DFT results

Pb6SSe3Te2 in Pm, No. 6 was studied in PET-OMAD-S (machine-learned potential), where its GH equals 22.92 GPa, its E_Hill equals 59.09 GPa, its ν (Hill average) equals 0.289, its isotropic aggregate VP equals 3.055 km/s, its transverse sound velocity vt of the polycrystalline aggregate equals 1.664 km/s and its Debye characteristic temperature from elastic data equals 178.8 K.
W3SnS8 in Imm2, No. 44 was studied in GFN1-xTB (tight binding), where its DOS within ~0.4 eV of EF equals 0.133 states/eV per atom.
Within PBEsol, NiHg4 in Im-3m, No. 229 is found to have a V/N of 22.0 Å^3/atom.
RuGe2 in Cmce, No. 64 (-2% (001) biaxial strain) was studied in PBEsol, where its V/N equals 15.8 Å^3/atom.
MnFeAs in P4/nmm, No. 129 ((001)-plane biaxial strain: +1.5%, cell clamped out of plane) was studied in PBE, where its computed energy gap equals 0.00 eV.
Within PBE, ordered InSe0.5S0.5 in Pmn2_1, No. 31 is found to have a V/N of 27.3 Å^3/atom.
Within PBEsol, ScCdInO4 in R3m, No. 160 (at 7.5 gigapascals) is found to have a wavenumber of the lowest-lying optical phonon at the Brillouin zone centre (negative if imaginary) of 49.13 cm-1.
ordered Ga0.5Al0.5N in Cm, No. 8 (+2% (010) biaxial strain) was studied in PBE, where its d_max from Ga to its first coordination shell equals 2.002 Å and its strain along the (010) plane normal equals -1.051 %.
LiFeF3 in Cmc21 (+2.4% biaxial strain in the (001) plane) was studied in PBEsol, where its net magnetic moment μ equals 0.00 μB per atom.
Within EAM (force field), FePd3Cu3Al in P-4m2, No. 115 ((001)-plane biaxial strain: +2.4%, cell clamped out of plane) is found to have a strain energy per atom of 13.95 meV atom⁻¹ and a mean biaxial stress (tension positive) of 6.566 GPa.
NiCrO4 in Cmcm (-1% uniaxial strain along [100]) was studied in PBE, where its net magnetic moment μ equals 0.33 μB per atom.
TaSbO5 in I4mm, No. 107 was studied in LDA (remark: doubtful: it includes the strain energy of another functional's geometry), where its E_f equals -2.16 eV per atom.
ordered Hf0.25Ti0.75Si2 in Imm2, No. 44 (+4.5% shear deformation between [001] and [010]) was studied in r2SCAN, where its DOS within ~0.4 eV of EF equals 0.267 states/eV per atom.
MnFeAlAs in P2_1, No. 4 was studied in LAK (remark: doubtful: it includes the strain energy of another functional's geometry), where its E_f equals 0.08 eV per atom.
As3Sb in Pm, No. 6 was studied in LDA (remark: without LO-TO splitting), where its maximum zone-center phonon frequency (no LO-TO splitting) equals 219 cm-1.
Hg2AsF in R3m, No. 160 was studied in LDA, where its V/N equals 19.5 Å^3/atom.
A 2D sheet of ZrS2 (uniaxial ε = +1.5% along the shortest lattice translation) was studied in HSE06, where its VBM depth below vacuum equals 6.95 eV.
Within optB88-vdW, Ti4CN in I-4m2, No. 119 (-1% (001) biaxial strain) is found to have a DOS within ~0.2 eV of EF of 0.520 states/eV per atom.
Within LDA, BN in Fmm2 (+1.2% uniaxial strain along [100]) is found to have a computed minimum direct band gap of 4.380 eV. As measured, BN (hexagonal (layered), P63/mmc) has a smallest direct gap of 6.42 eV (film, 300 K, photocurrent excitation spectroscopy).
Within PBEsol+D3(BJ), Ca3AsPO8 in R3m, No. 160 is found to have a computed minimum direct band gap of 4.332 eV.
Au3In2 in P-3m1 (+2% biaxial strain in the (0001) plane, other dimensions held) was studied in MACE-MPA-0 (machine-learned potential), where its strain energy per atom equals 8.248 meV atom⁻¹ and its mean biaxial stress (tension positive) equals 2.811 GPa.
Within rev-vdW-DF2, PbSi6C5Ge2 in R3m, No. 160 is found to have an E_f of 0.38 eV per atom.
LuOI in P4/nmm (+2% biaxial strain in the (001) plane) was studied in PBE+D3(BJ), where its mean biaxial stress (tension positive) equals 2.983 GPa.
Within PET-OMat-S (machine-learned potential), ordered W0.5Mo0.5N in P6_3/mmc, No. 194 is found to have a B0 of 378 GPa.